First-principles data

Crystal; Symmetry; Theory; Remark; Result; expt.
Li2PaUN4; I-4m2; DFT (r2SCAN); -; energy of formation -1.5 eV/atom; -
strontium chromium oxide (SrCr₂O₇); P4₂/nmc, #137; DFT (r2SCAN); -; "nearest neighbours (Cr–O) 1.60 Å; nearest neighbours (Sr–O) 2.51 Å"; -
lithium niobium selenide (Li₃NbSe₄); Pmn2₁, #31; r2SCAN+rVV10; -; calculated band gap 2.3 eV; -
Cs2PaNp2S6; C2/m; r2SCAN+rVV10; -; largest spin moment within a sphere 3.61 μB; -
NaC₃O₃; Fddd, #70; DFT (r2SCAN); -; "mean Bader charge (Na) 0.90 e; mean Bader charge (C) 0.90 e; mean Bader charge (O) -1.20 e"; -
Na₂Pd₃In intermetallic; R3̄m, #166; DFT (r2SCAN); -; volume 19 Å³/atom; -
Sr2RhPt3Ga4; P-4m2; DFT (r2SCAN); -; states at Fermi level with spin-orbit coupling 0.38 per eV per atom; -
samarium iron aluminum sulfide (Sm₃FeAlS₇); P6₃, #173; DFT (r2SCAN); -; "field gradient Vzz (Fe) 15.4 ×10²¹ V/m²; field gradient's asymmetry (Fe) 0.10; field gradient Vzz (Al) -0.21 ×10²¹ V/m²; field gradient's asymmetry (Al) 0.29; quadrupole coupling size (Al) 0.749 MHz; highest NQR line (Al) 0.221 MHz"; -
Y₂ScIn₉ intermetallic; P4/mmm, #123; DFT (r2SCAN); -; "interband ε2 (3 eV) 12; interband ε2 (5 eV) 7.2"; -
LiRhZnSn intermetallic; F4̄3m, #216; DFT (r2SCAN); -; "plasma frequency 7.31 eV; rms Fermi velocity 9.43 ×10⁵ m/s; resistivity times mean free path 8.82 ×10⁻¹⁶ Ω m²"; -
bismuth molybdenum oxide (Bi₂MoO₆); Pbca, #61; DFT (r2SCAN); -; volume 13 Å³/atom; volume = 13.62 Å³/atom (diffraction)
barium indium chromium fluoride (BaInCrF₆); P3m1, #156; r2SCAN+U; -; "energy above hull 44 meV/atom; density 5.18 g/cm³"; -
CaPt₅Sn₂ intermetallic; Immm, #71; DFT (r2SCAN); -; "width of hyperbolic range 0.00 eV; mean interband ε2 from 800 to 2500 nm 40"; -
C₅H₈O₃S; P1̄, #2; r2SCAN+rVV10 shifted to the HSE06 gap; -; "onset of direct absorption at 1 per μm 5.58 eV; calculated onset above band gap 0.10 eV; onset of direct absorption at 10 per μm 6.67 eV; direct absorption at 589 nm 0.00 per μm; efficiency of an ideal solar cell 0.5 μm thick by direct absorption 0.0 %"; -
Co₂Ni₂Ir intermetallic; C2/m, #12; DFT (r2SCAN); -; "shear modulus 97.6 GPa; Young's modulus 258 GPa; Poisson ratio 0.32; density 12.3 g/cm³; hydrostatic bulk modulus 239 GPa; universal anisotropy index 1.3"; -
SrAu₃ intermetallic; Pmmm, #47; DFT (r2SCAN); -; resistivity times mean free path along worst axis 38.5 ×10⁻¹⁶ Ω m²; -
molybdenum bismuth sulfide (MoBi₂S); C2/m, #12; r2SCAN+rVV10; -; "permittivity at 633 nm (ε1) 7.9; permittivity at 633 nm (ε2) 26"; -
C12H21NO4; P1; r2SCAN+rVV10; -; "elastic constant (C24) -0.5 GPa; elastic constant (C25) 1.3 GPa; elastic constant (C26) 3.4 GPa; elastic constant (C34) -1.7 GPa; elastic constant (C35) 5.4 GPa; elastic constant (C36) 2.0 GPa"; -
Y₅GaAl₂ intermetallic; I4/mcm, #140; DFT (r2SCAN); metallic, and in good metals electrons carry most of the heat; "bulk over shear modulus 1.65; longitudinal sound speed 4.81 km/s; transverse sound speed 2.79 km/s; mean sound speed 3.09 km/s; Debye temperature 308 K; minimum lattice thermal conductivity 0.65 W/(m K)"; -
AgLaOS; Pcca, #54; DFT (r2SCAN); -; "nearest neighbours (La–O) 2.37 Å; nearest neighbours (Ag–S) 2.46 Å"; -
IrCu6Zn10; P-31m; DFT (r2SCAN); -; "states at Fermi level with spin-orbit coupling 0.31 per eV per atom; cohesive energy with spin-orbit coupling 2.67 eV/atom"; -
MgSiF₆; R3̄, #148; hybrid DFT (HSE06); -; "calculated least direct gap 10.41 eV; calculated band gap with spin-orbit coupling 10.40 eV"; -
Eu₃SbO₆; R3̄, #148; DFT (r2SCAN); -; "electrons per atom (filled shells, Eu 5d) 0.9; band centre from the Fermi level (filled shells, Eu 5d) -4.99 eV; electrons per atom (filled shells, Eu 4f) 6.7; band centre from the Fermi level (filled shells, Eu 4f) -0.49 eV; electrons per atom (filled shells, Sb 5s) 0.7; band centre from the Fermi level (filled shells, Sb 5s) -10.16 eV"; -
monoclinic TiLi₂O₃; -; r2SCAN shifted to the HSE06 gap; -; "onset of direct absorption at 1 per μm 5.09 eV; calculated onset above band gap 0.33 eV; onset of direct absorption at 10 per μm 5.20 eV; direct absorption at 589 nm 0.00 per μm; efficiency of an ideal solar cell 0.5 μm thick by direct absorption 0.0 %"; -